DFT results

crystal	symmetry	functional	volume per atom [Å3/atom]	experimental value
InBSb2	P-4m2	PET-OMat-S (machine-learned potential)	26.5	-
BaSnO3	R-3	MACE-MPA-0 (machine-learned potential)	16.9	BaSnO3 (Pm-3m): volume 13.87 Å³/atom (diffraction)
Mo3ReS4Se4	Pm	PBE+D3(BJ)	18.4	-
ordered ReS0.5Se0.25Te1.25	P3m1	DFT (LDA)	21.0	-